O8Si3Zr [P-4m2], under 12 GPa by PBE => unit-cell edge length a 3.566 Å, lattice parameter c 9.157 Å, crystallographic density D_x 4.328 g/cm^3, average nearest-neighbor distance 1.772 Å
B2 AlRh, under 3 GPa by r²SCAN => unit-cell edge length a 2.964 Å, crystallographic density D_x 8.279 g/cm^3, average nearest-neighbor distance 2.567 Å, shortest Rh–neighbor distance in the first coordination shell 2.567 Å, longest center-to-vertex distance in the Rh coordination polyhedron 2.567 Å, volume change -1.323 % [experimental value: AlRh (CsCl type, Pm-3m) at ambient pressure: a = 2.986 Å; AlRh (Pm-3m) at ambient pressure: density 8.1 g/cm³ (X-ray)]
rock salt CTi [Fm-3m] by PBE => unit-cell edge length a 4.334 Å, crystallographic density D_x 4.885 g/cm^3, average nearest-neighbor distance 2.167 Å [experimental value: a = 4.329 Å (fcc), density 4.94 g/cm³ (cubic, single crystal, 298 K)]
intermetallic CoAgCu3 [I4mm] by PBEsol => unit-cell edge length a 2.608 Å, lattice parameter c 18.05 Å, crystallographic density D_x 9.665 g/cm^3, average nearest-neighbor distance 2.513 Å, shortest Ag–neighbor distance in the first coordination shell 2.608 Å, longest center-to-vertex distance in the Ag coordination polyhedron 2.725 Å
Ge2N4Si [Cc], (001)-plane biaxial strain: +1.5% by PBEsol => unit-cell edge length a 6.829 Å, b 9.590 Å, lattice parameter c 5.780 Å, crystallographic density D_x 4.980 g/cm^3, average nearest-neighbor distance 1.790 Å, shortest N–neighbor distance in the first coordination shell 1.756 Å
niobium sulfide NbS [P-6m2] by r²SCAN => unit-cell edge length a 3.298 Å, lattice parameter c 3.312 Å, crystallographic density D_x 6.650 g/cm^3, average nearest-neighbor distance 2.524 Å [experimental value: a = 3.32, c = 3.23 Å (WC type, S-poor, in equilibrium with Nb, X-ray powder diffraction)]
titanium nitride Ti8N5 [P-4m2] by r²SCAN => unit-cell edge length a 4.187 Å, lattice parameter c 8.595 Å, crystallographic density D_x 4.991 g/cm^3, average nearest-neighbor distance 2.054 Å
tantalum niobium nitride TaNbN [P3m1] by PBEsol => unit-cell edge length a 3.099 Å, lattice parameter c 4.797 Å, crystallographic density D_x 11.98 g/cm^3, average nearest-neighbor distance 2.152 Å
Ga5AlAs6 [C222], +1% biaxial strain in the (001) plane by PBE => unit-cell edge length a 5.821 Å, b 17.46 Å, lattice parameter c 5.712 Å, crystallographic density D_x 4.721 g/cm^3, average nearest-neighbor distance 2.501 Å, shortest Al–neighbor distance in the first coordination shell 2.493 Å
intermetallic LiCu3Sn2 [P-3m1] by PBE => unit-cell edge length a 4.194 Å, lattice parameter c 14.68 Å, crystallographic density D_x 6.458 g/cm^3, average nearest-neighbor distance 2.552 Å
intermetallic LiMg2 [P-3m1] by PBEsol => unit-cell edge length a 3.148 Å, lattice parameter c 15.14 Å, crystallographic density D_x 1.420 g/cm^3, average nearest-neighbor distance 3.080 Å, shortest Li–neighbor distance in the first coordination shell 3.039 Å, longest center-to-vertex distance in the Li coordination polyhedron 3.148 Å
GeMgO3 [I4/mcm], under 2.5 GPa by PBE => unit-cell edge length a 5.156 Å, lattice parameter c 7.365 Å, crystallographic density D_x 4.917 g/cm^3, average nearest-neighbor distance 1.946 Å, shortest Mg–neighbor distance in the first coordination shell 2.225 Å, longest center-to-vertex distance in the Mg coordination polyhedron 2.225 Å [experimental value: GeMgO3 (ilmenite, R-3) at ambient pressure: density 4.97 g/cm³]
C, 2D form by PBE => unit-cell edge length a 2.468 Å, average nearest-neighbor distance 1.425 Å, distance between the outermost atomic planes 0.000 Å
cadmium mercury beryllium selenide CdHgBe3Se5 [Imm2], uniaxial strain ε = +1.2% along [100] by PBE => unit-cell edge length a 3.920 Å, b 3.872 Å, lattice parameter c 28.93 Å, crystallographic density D_x 5.559 g/cm^3, average nearest-neighbor distance 2.359 Å, shortest Hg–neighbor distance in the first coordination shell 2.671 Å
titanium chromium nitride TiCrN2 [P3m1] by PBE => unit-cell edge length a 3.222 Å, lattice parameter c 5.111 Å, crystallographic density D_x 4.620 g/cm^3, average nearest-neighbor distance 1.949 Å, shortest Ti–neighbor distance in the first coordination shell 1.977 Å, longest center-to-vertex distance in the Ti coordination polyhedron 1.978 Å
titanium silicide TiSi [Cmmm], (010)-plane biaxial strain: -0.5% by PBEsol => unit-cell edge length a 3.608 Å, b 4.143 Å, lattice parameter c 3.775 Å, crystallographic density D_x 4.471 g/cm^3, average nearest-neighbor distance 2.611 Å, shortest Si–neighbor distance in the first coordination shell 2.611 Å [experimental value: unstrained TiSi (Pnma): density 4.21 g/cm³ (X-ray)]
ordered Sc0.5Al0.25In0.25N [Pmm2] by PBEsol => unit-cell edge length a 3.138 Å, b 4.472 Å, lattice parameter c 6.223 Å, crystallographic density D_x 5.471 g/cm^3, average nearest-neighbor distance 2.168 Å, shortest N–neighbor distance in the first coordination shell 2.119 Å
L12 MnNi3 [Pm-3m], +0.5% biaxial strain in the (111) plane by PBEsol => unit-cell edge length a 3.513 Å, crystallographic density D_x 8.848 g/cm^3, average nearest-neighbor distance 2.478 Å, shortest Ni–neighbor distance in the first coordination shell 2.478 Å, longest center-to-vertex distance in the Ni coordination polyhedron 2.490 Å, ε_zz (z normal to the (111) plane) -0.264 % [experimental value: unstrained MnNi3 (Pm-3m): a = 3.59 Å (295 K)]
O5S3W4, 2D form by PBEsol => unit-cell edge length a 5.857 Å, b 10.06 Å, average nearest-neighbor distance 2.113 Å, distance between the outermost atomic planes 3.381 Å
lead chloride PbCl2, 2D form by PBEsol => unit-cell edge length a 4.290 Å, average nearest-neighbor distance 2.893 Å, distance between the outermost atomic planes 2.989 Å, shortest Pb–neighbor distance in the first coordination shell 2.893 Å, longest center-to-vertex distance in the Pb coordination polyhedron 2.893 Å
ordered In0.5Ga0.5N [R3m], (0001)-plane biaxial strain: +1.5% by PBEsol => unit-cell edge length a 3.401 Å, lattice parameter c 16.41 Å, crystallographic density D_x 6.442 g/cm^3, average nearest-neighbor distance 2.003 Å, shortest N–neighbor distance in the first coordination shell 1.923 Å, longest center-to-vertex distance in the N coordination polyhedron 2.171 Å
W2Mo [P-3m1], -1.5% biaxial strain in the (0001) plane by PBEsol => unit-cell edge length a 4.384 Å, lattice parameter c 2.763 Å, crystallographic density D_x 16.74 g/cm^3, average nearest-neighbor distance 2.692 Å, shortest Mo–neighbor distance in the first coordination shell 2.692 Å, longest center-to-vertex distance in the Mo coordination polyhedron 2.763 Å
ordered Sn0.5Ge0.5Te [Pmn21], (010)-plane biaxial strain: -0.75% by rVV10 => unit-cell edge length a 4.364 Å, b 12.30 Å, lattice parameter c 4.717 Å, crystallographic density D_x 5.859 g/cm^3, average nearest-neighbor distance 2.917 Å, shortest Te–neighbor distance in the first coordination shell 2.810 Å
AlIn2P2Sb [I-4m2], (001)-plane biaxial strain: -0.75% by PBE => unit-cell edge length a 4.223 Å, lattice parameter c 18.18 Å, crystallographic density D_x 4.509 g/cm^3, average nearest-neighbor distance 2.550 Å, shortest Al–neighbor distance in the first coordination shell 2.443 Å, longest center-to-vertex distance in the Al coordination polyhedron 2.443 Å
B4Co3LaO12 [R32], (0001)-plane biaxial strain: +1% by PBEsol => unit-cell edge length a 9.437 Å, lattice parameter c 7.238 Å, crystallographic density D_x 4.917 g/cm^3, average nearest-neighbor distance 1.506 Å, shortest B–neighbor distance in the first coordination shell 1.365 Å, longest center-to-vertex distance in the B coordination polyhedron 1.411 Å
ordered In0.5Al0.5P0.5Sb0.5 [R3m] by PBEsol => unit-cell edge length a 4.262 Å, lattice parameter c 20.76 Å, crystallographic density D_x 4.494 g/cm^3, average nearest-neighbor distance 2.486 Å
palladium niobium sulfide PdNb2S6, 2D form by PBE => unit-cell edge length a 3.278 Å, b 18.24 Å, average nearest-neighbor distance 2.414 Å, distance between the outermost atomic planes 3.664 Å, shortest Nb–neighbor distance in the first coordination shell 2.487 Å, longest center-to-vertex distance in the Nb coordination polyhedron 2.618 Å
ordered In0.6Ga0.4As0.2Sb0.8 [R3m], (0001)-plane biaxial strain: -1.6% by PBEsol => unit-cell edge length a 4.369 Å, lattice parameter c 55.05 Å, crystallographic density D_x 5.724 g/cm^3, average nearest-neighbor distance 2.670 Å, shortest Ga–neighbor distance in the first coordination shell 2.609 Å, longest center-to-vertex distance in the Ga coordination polyhedron 2.665 Å
rock salt HK by PBEsol => unit-cell edge length a 5.574 Å, crystallographic density D_x 1.538 g/cm^3, average nearest-neighbor distance 2.787 Å [experimental value: a = 5.7 Å (B1), density 1.43 g/cm³ (B1)]
ordered In0.2Ga0.4Al0.4As [Cm] by r²SCAN => unit-cell edge length a 13.48 Å, b 4.069 Å, lattice parameter c 9.977 Å, crystallographic density D_x 4.755 g/cm^3, average nearest-neighbor distance 2.470 Å, angle between the a and c axes of the conventional cell 119.4 degrees
Li4Na2HgPb [P4/mmm], +0.8% biaxial strain in the (001) plane by PBEsol => unit-cell edge length a 5.011 Å, lattice parameter c 6.650 Å, crystallographic density D_x 4.789 g/cm^3, average nearest-neighbor distance 2.997 Å, shortest Pb–neighbor distance in the first coordination shell 2.987 Å, longest center-to-vertex distance in the Pb coordination polyhedron 3.543 Å
GeSi3TaTi [C222], (010)-plane biaxial strain: -3% by r²SCAN => unit-cell edge length a 4.703 Å, b 8.505 Å, lattice parameter c 8.370 Å, crystallographic density D_x 7.651 g/cm^3, average nearest-neighbor distance 2.466 Å, shortest Ti–neighbor distance in the first coordination shell 2.499 Å